DFT results

r²SCAN shifted to the HSE06 gap predicts that Cs4Pa3UO12 (Im-3m) has a RI (long-wavelength limit) of 1.99, a clamped-ion dielectric permittivity ε(∞) of 3.98, an optical constant n at 589 nm of 2.03, an Abbe number (νd) of 40, a photon energy hν at the 1 per micron onset of direct absorption of 5.79 eV and a theoretical absorption onset relative to the band gap of 1.83 eV. r²SCAN+U shifted to the HSE06 gap predicts that KFeO2 (Pbca) has a RI (long-wavelength limit) of 1.83, a clamped-ion dielectric permittivity ε(∞) of 3.36, an optical constant n at 589 nm of 1.88, a birefringence Δn at long wavelengths of 0.008, a birefringence (λ = 589 nm) of 0.009 and an Abbe number (νd) of 22. r²SCAN+rVV10 shifted to the HSE06 gap predicts that trigonal ordered Mg0.8Cd0.2Te (P3m1) has a RI (long-wavelength limit) of 2.33, a clamped-ion dielectric permittivity ε(∞) of 5.45, an optical constant n at 589 nm of 2.50, a birefringence Δn at long wavelengths of 0.013, a birefringence (λ = 589 nm) of 0.001 and a photon energy hν at the 1 per micron onset of direct absorption of 2.50 eV. r²SCAN+rVV10 shifted to the HSE06 gap gives vacancy-ordered double perovskite cesium hexabromoplatinate a RI (long-wavelength limit) of 2.08, a clamped-ion dielectric permittivity ε(∞) of 4.33, an optical constant n at 589 nm of 2.24, a photon energy hν at the 1 per micron onset of direct absorption of 2.84 eV, a theoretical absorption onset relative to the band gap of 0.58 eV and a photon energy hν at the 10 per micron onset of direct absorption of 2.98 eV. In the lab, it shows a refractive index of 1.972 (powder, at 589 nm, grain immersion in white light).